Calculated properties

crystal	space group	case	method	remark	result	experiment
ZrNiGe2	P4/nmm, no. 129	-	LDA	-	E_form -0.68 eV/atom	-
Zr2CrMn2Fe	C2/m	-	SevenNet-0 (machine-learned potential)	-	E_form -0.20 eV/atom	-
Mg4SnS3Se2	Imm2	-	PBEsol	without LO-TO splitting	ω_max(Γ) 318 cm-1	-
CaZrGeO5	C2/c	+1.6% biaxial strain in the (001) plane, other dimensions held	r2SCAN	-	average distance from each atom to its closest neighbor 1.891 Å; minimum distance from Ge to its nearest neighbors 1.759 Å; maximum first-shell bond length around germanium 1.767 Å	-
Sc2HfGa	P4/mmm	-	HSEsol	-	bulk elastic modulus 88 GPa	-
Nb3WO8	Pm-3m, no. 221	-	LDA	-	density of states N(E) averaged over approximately EF ± 0.4 eV 1.076 states/eV per atom	-
ordered Mg0.8Zn0.2Se	R3m, no. 160	-	r2SCAN	-	wavenumber of the lowest-lying optical phonon at the Brillouin zone centre (negative if imaginary) 34.20 cm-1	-
NbRh4Al5	P4/mmm	-	PBEsol	without LO-TO splitting	ω_max(Γ) 405 cm-1	-
TaS2IBr	P-1, no. 2	-	MACE-MPA-0+D3(BJ) (machine-learned potential)	-	bulk elastic modulus 35 GPa	-
Nb5VCN5	P3m1	-	PET-OMat-S (machine-learned potential)	-	elastic constant C44 173.4 GPa; Voigt-Reuss-Hill Poisson ratio ν_VRH 0.236; isotropic aggregate VP 8.586 km/s; isotropic aggregate VS 5.047 km/s; Debye temperature ΘD from the average sound velocity 752.8 K	-
K2Li2ThO4	C2/m	-	r2SCAN	-	computed minimum vertical band gap 3.761 eV	-
TiVC2	P6_3/mmc, no. 194	-	MACE-MPA-0 (machine-learned potential)	-	Voigt–Reuss–Hill shear modulus 193.5 GPa; isotropic Young's modulus in the Voigt–Reuss–Hill (VRH) scheme 484.9 GPa; elastic constant C11 595.0 GPa; elastic constant C12 179.4 GPa; elastic constant C13 226.0 GPa; elastic constant C33 496.3 GPa	-
CoGe4	Ccce, no. 68	-	r2SCAN	doubtful	bulk elastic modulus 105 GPa	-
MgHf3N	Pm-3m, no. 221	-	HISS+SOC	-	density of states N(E) averaged over approximately EF ± 0.2 eV 0.523 states/eV per atom	-
2H-silicon carbide	P6_3mc, no. 186	-	PBEsol	without LO-TO splitting	ω_max(Γ) 826 cm-1	SiC (3-layer polytype, F-43m): highest zone-centre phonon = 795 cm⁻¹ (Raman)
Hf2Zr3N4	P-3m1	-	PBEsol	-	density of states N(E) averaged over approximately EF ± 0.2 eV 0.543 states/eV per atom	-
IrCu2Al	I4/mmm, no. 139	on the lattice of NiCu2Al	HSE06	-	density of states N(E) averaged over approximately EF ± 0.2 eV 0.340 states/eV per atom; mean Fermi velocity ⟨vF⟩ 7.610 10⁵ m/s	-
potassium hexafluoroarsenate (KAsF6)	R-3, no. 148	-3% uniaxial strain along [0001]	PET-OMat-S (machine-learned potential)	-	mean atomic volume 15.1 A^3/atom	unstrained KAsF6 (R-3): volume = 14.17 Å³/atom (291 K, diffraction)
InGa5BAs7	R3m, no. 160	-3% uniaxial strain along [0001]	PBEsol	-	strain energy Es 8.934 meV atom⁻¹; σ_uniaxial (tensile > 0) -4.285 GPa	-
Sc6Pd3LiAg2	Immm	-	r2SCAN	-	E_form -0.55 eV/atom	-
Y3Al	Pm-3m	-	r2SCAN	-	dimensionless electron–phonon coupling λel-ph 0.794; average distance an electron travels between collisions at room temperature 2.357 nm	-
GeSi2N4	Fd-3m, no. 227	at 5 GPa	PET-OMat-S (machine-learned potential)	-	mean atomic volume 8.8 A^3/atom	-
Ti2Sn	P6_3/mmc, no. 194	+1.5% biaxial strain in the (0001) plane	HSE06	-	strain energy Es 7.914 meV atom⁻¹; mean biaxial stress (tension positive) 4.615 GPa	-
Ti6W3NiPd2	Immm	-	PBEsol	-	density of states N(E) averaged over approximately EF ± 0.4 eV 0.618 states/eV per atom; Voigt–Reuss–Hill shear modulus 84.25 GPa; isotropic Young's modulus in the Voigt–Reuss–Hill (VRH) scheme 220.8 GPa; maximum phonon frequency at Γ (simulation cell) 304.8 cm-1; alloy formation enthalpy from the Fm-3m parent compounds Ti2WNi and Ti2WPd 1.426 meV atom⁻¹; Voigt-Reuss-Hill Poisson ratio ν_VRH 0.310	-
La2AuCu	P4/mmm, no. 123	-	PET-OMat-S (machine-learned potential)	-	wavenumber of the lowest-lying optical phonon at the Brillouin zone centre (negative if imaginary) 50.11 cm-1	-
Hf4C3O	Cmmm	-	vdW-DF	-	mean atomic volume 12.8 A^3/atom	-
Cd3HgS3Se	P3m1, no. 156	-	PET-OMAD-S+D3(BJ) (machine-learned potential)	-	bulk elastic modulus 63 GPa	-
1T-tantalum diselenide	P-3m1, no. 164	+2% uniaxial strain along [1-100]	PBEsol	-	computed band-gap energy 0.00 eV	unstrained TaSe2 (2H, P63/mmc): band gap = 0 eV (a metal, no gap)
MgSe2	R-3m, no. 166	-	LDA	-	density of states N(E) averaged over approximately EF ± 0.2 eV 0.120 states/eV per atom	-
scheelite-type calcium tungstate	-	-	r2SCAN+D3(BJ)	-	mean high-frequency relative permittivity 3.642; orientationally averaged refractive index in the long-wavelength limit 1.908; optical birefringence (extraordinary minus ordinary) 0.013	electronic permittivity = 3.5 (single crystal, along c), refractive index = 1.92 (scheelite, at 589 nm, mean index), size of the birefringence = 0.017 (scheelite, single crystal, natural gem mineral)
SrNiSn2Ge	I4mm, no. 107	-	MACE-MPA-0 (machine-learned potential)	-	E_form -0.44 eV/atom	-
anatase titanium dioxide	-	+1% uniaxial strain along [110]	r2SCAN	-	computed minimum vertical band gap 2.837 eV	unstrained TiO2 (anatase, I41/amd): smallest direct gap = 3.5 eV